Simulation summary

Q: What does RPBE give for the (1 1 1) facet of L12 Fe₃Ga?
A: The adsorption energy of N by RPBE is -0.45 eV.

Q: What does a learned potential, on slabs that it relaxed and DFT didn't give for Zr₂O (space group P312)?
A: The mean surface energy of the equilibrium shape, from slabs that a learned potential relaxed and DFT didn't is 2.02 J/m², the share of the equilibrium shape on its main form of face, from slabs that a learned potential relaxed and DFT didn't is 36 %, the flatness of the equilibrium shape, from slabs that a learned potential relaxed and DFT didn't is 1.026, the elongation of the equilibrium shape, from slabs that a learned potential relaxed and DFT didn't is 1 and the sphericity of the equilibrium shape, from slabs that a learned potential relaxed and DFT didn't is 0.95.

Q: What does DFT (r2SCAN) give for Zr5Al3 (space group I4/mcm) (remark: the magnetic order is undecided)?
A: The largest atomic moment is 0.37 μB, the magnetisation is 0.18 T, the size of the spin polarisation at Fermi level is 32 % and the lead of parallel spins over the best other order is 0.0 meV per magnetic atom.

Task: estimate the r2SCAN+rVV10 result for MgSb₄Se₇ (space group P3̄m1).
Answer: computed least direct gap 0.34 eV

Task: estimate the DFT (r2SCAN) result for the (1 0 1) facet of LaCu (space group Pnma).
Answer: surface energy 0.91 J/m2

Task: estimate the r2SCAN+rVV10 result for orthorhombic PrGaO₃.
Answer: volume 11.6 Å³/atom

Task: estimate the DFT-PBEsol result for the (130) surface of Zr4GaC2 (space group Cmcm).
Answer: work function 3.81 eV

Q: What does DFT (r2SCAN) give for the (1 1 2) facet of La₃Cu₄Ge₄ (space group Immm)?
A: The work function is 3.52 eV.

Q: What does HSE06+D3 give for Bi4GeTe7 (space group P-3m1)?
A: The net moment is 0.00 μB/atom.

Q: What does r2SCAN+rVV10 give for Y₃CoO₆ (space group Cmc2₁) (remark: or more)?
A: The mean electron mass is 50.00 m_e.

Q: What does r2SCAN+rVV10 give for SrZrSi₂O₇ (space group P2₁/c) (remark: with most of the surface rearranged)?
A: The elongation of the equilibrium shape is 1.18, the flatness of the equilibrium shape is 1.09, the share of the equilibrium shape on its main form of face is 32 %, the mean surface energy of the equilibrium shape is 1.29 J/m², the formation energy of a 5 nm particle is -3.245 eV per atom and the sphericity of the equilibrium shape is 0.904.

Q: What does DFT (r2SCAN) give for Fe₃Co₄Si (space group P4/mmm)?
A: The energy of formation is -0.30 eV/atom.

Task: estimate the the study of a defect (r2SCAN+rVV10, against HSE06's band edges) result for the point defect Seᵢ in Bi₃SbTe₆ (space group P2₁/m).
Answer: defect's formation energy in mid-gap, under the growth that favours it 0.99 eV and interstitial's formation energy in mid-gap, from its element 0.61 eV

Task: estimate the DFT (r2SCAN) result for Hf₂MnIr (space group Fm3̄m).
Answer: bulk modulus 203 GPa

Task: estimate the DFT (r2SCAN) result for the (0 1 2) facet of Mo₃MnB₄ (space group Pm).
Answer: surface energy 2.67 J/m2

Task: estimate the hybrid DFT (HSE06) result for baddeleyite-type TaON.
Answer: computed least direct gap 3.40 eV, density 11.01 g/cm³ and energy above competing phases -38 meV/atom
Experimentally, it has a smallest direct gap of 2.67 eV (powder, optical).

Task: estimate the DFT (r2SCAN) result for the (2 1 1) facet of PbY₁₆Zn₇S₃₂ (space group P4̄3m).
Answer: surface energy 0.73 J/m2

Q: What does DFT (r2SCAN) give for Pt31AuS32 (space group Immm)?
A: The net moment is 0.00 μB/atom.

Q: What does DFT (r2SCAN) give for the (110) surface of GaTiTaO6 (space group P42nm)?
A: The ionization energy is 7.94 eV.

Task: estimate the DFT (r2SCAN) result for TiW₃₁ (space group Fm3̄m).
Answer: computed band gap 0.00 eV

Q: What does r2SCANh give for Mg2HgS3 (space group Fdd2)?
A: The energy of formation is -1.19 eV/atom.

Q: What does DFT (r2SCAN) give for Cd4ZnS5 (space group P63mc)?
A: The density is 4.64 g/cm³, the energy above competing phases is 23 meV/atom and the cohesive energy is 2.86 eV/atom.

Q: What does the study of a defect (r2SCAN+rVV10, against HSE06's band edges) give for the point defect Hᵢ in cubic PbF₂?
A: The defect's formation energy in mid-gap, under the growth that favours it is 1.31 eV.

Task: estimate the DFT (r2SCAN) result for the (1 1 4) facet of Dy₂PtAl₄Si₂ (space group I4/mmm).
Answer: work function 4.32 eV